DFT results

Y₂Se₂Te [Immm] was studied in DFT-HSE06, where its computed minimum direct band gap equals 2.621 eV.

LaSbS₂F₂ [Pmn2₁] (+2.25% biaxial strain in the (001) plane, other dimensions held) was studied in DD-r2SCANH, where its computed minimum direct band gap equals 2.903 eV.

Experiment gives unstrained SnO2 (rutile, P42/mnm) a band gap of 3.8 eV (powder, UV-vis-NIR diffuse reflectance). Within DFT-HSE06, pyrite-type SnO2 [Pa-3] (+1% uniaxial strain along [111]) is found to have a computed minimum direct band gap of 2.701 eV, a strain energy of 1.088 meV/atom and a uniaxial stress σ (positive in tension) of 3.181 GPa.

Within DFT-HSE06, Cd3In2GaP3Se3 [Cm] is found to have a computed minimum direct band gap of 1.413 eV.

Experimentally, MgZnO2 (alloy, P63mc) has a band gap of 4.5 eV (film). MgZnO₂ [R3m] (+2% biaxial strain in the (0001) plane) was studied in GW (G0W0 from PBE), where its computed minimum direct band gap equals 3.303 eV.

ScAlN₂ [P3m1] (+2% biaxial strain in the (11-20) plane) was studied in GLLB-SC, where its computed minimum direct band gap equals 5.628 eV.

Within vdW-DF, AsSeCl [R3m] is found to have a computed minimum direct band gap of 1.283 eV.

Measurements on Zr3N4 (cubic Th3P4 type, I-43d) find a band gap of 1.6 eV (direct; spectroscopy combined with theory, soft X-ray spectroscopy). spinel trizirconium tetranitride was studied in DFT-HSE06, where its computed minimum direct band gap equals 1.778 eV.